First-principles data

| crystal | space group | method | result | measured |
|---|---|---|---|---|
| orthorhombic K2SiAs2 | Ibam, #72 | r2SCAN+rVV10 | ΔE(VB1–VB2) 0.74 eV | - |
| orthorhombic Ag2V2O7 | Fdd2, #43 | DFT-r2SCAN | calculated electronic band gap 0.61 eV | - |
| tetragonal Ba2CuIrO6 | I4/m, #87 | DFT-r2SCAN | effective hole mass parallel to the ab plane 3.4 m0; hole effective mass along c 18 m0 | - |
| NiAgIn4 | P4/mmm | DFT-r2SCAN | calculated electronic band gap 0.00 eV | - |
| orthorhombic TiMn2B4 | Immm, #71 | DFT-r2SCAN | reflectance at 450 nm 49 %; reflectance at 550 nm 54 %; reflectance at 633 nm 55 %; reflectance at 650 nm 55 % | - |
| rhombohedral Sr2Mg(BO3)2 | R-3m, #166 | DFT-r2SCAN | 2p orbital population per B atom (occupied states) 1.0; occupied B 2p band center relative to the valence band maximum -4.54 eV; 2p orbital population per O atom (occupied states) 5.2; occupied O 2p band center relative to the valence band maximum -2.79 eV | - |
| tetragonal Ca2Ir4Ge3Si | P-4m2, #115 | DFT-r2SCAN | CIELAB lightness L* 78; a* coordinate in CIELAB color space 2; CIELAB b* 3; chroma C* 4 | - |
| hexagonal MgRh6Bi4 | P-6m2, #187 | DFT-r2SCAN | E_f -0.06 eV atom⁻¹ | - |
| Sr3Sn2O7 | I4/mmm | DFT-r2SCAN | rigidity modulus 82.0 GPa; Young's modulus E 206 GPa; Poisson ratio 0.26; crystallographic density Dx 5.96 g/cc; modulus of hydrostatic compression 140 GPa; universal anisotropy index A^U 0.08 | - |
| hexagonal Sc3PtAuIn3 | P-6, #174 | DFT-r2SCAN | rigidity modulus 46.2 GPa; Young's modulus E 119 GPa; Poisson ratio 0.29; crystallographic density Dx 8.74 g/cc; modulus of hydrostatic compression 93.3 GPa; universal anisotropy index A^U 0.27 | - |
| trigonal CaY2Ag3 | P-3m1, #164 | DFT-r2SCAN | interband imaginary permittivity ε″ at 3 eV 4.9; interband imaginary permittivity ε″ at 5 eV 4.7 | - |
| LiP4N7 | C2/c | r2SCAN shifted to the HSE06 gap | long-wavelength index of refraction 1.99; high-frequency dielectric constant 3.96; optical constant n at 589 nm 2.02; optical birefringence (λ → ∞) 0.051; optical anisotropy Δn (589 nm) 0.056; constringence 47 | - |
| monoclinic C6H16MgO8 | P21/c, #14 | r2SCAN+rVV10 | average volume per atom 8.4 Å³/atom | volume = 8.87 Å³/atom (293 K, diffraction) |
| trigonal W2MoTe6 | P3m1, #156 | r2SCAN+rVV10 | avg. Bader charge (W) 0.73 e; avg. Bader charge (Mo) 0.68 e; avg. Bader charge (Te) -0.36 e | - |
| Sr2Ga5Sn | Cmcm | DFT-r2SCAN | bare conduction-electron plasma energy Ep 3.01 eV; smallest principal Drude plasma energy ħω_p 2.53 eV; lowest bulk plasmon energy 12.55 eV; αs (opaque sample) 42 %; T_vis of a 10 nm film 17 %; bandwidth of hyperbolic dispersion 0.00 eV | - |
| orthorhombic SO2 | Aea2, #41 | r2SCAN+rVV10 | elastic stiffness constant C11 21.7 GPa; elastic stiffness constant C12 9.2 GPa; elastic stiffness constant C13 6.9 GPa; elastic stiffness constant C22 22.2 GPa; elastic stiffness constant C23 6.2 GPa; elastic stiffness constant C33 18.3 GPa | - |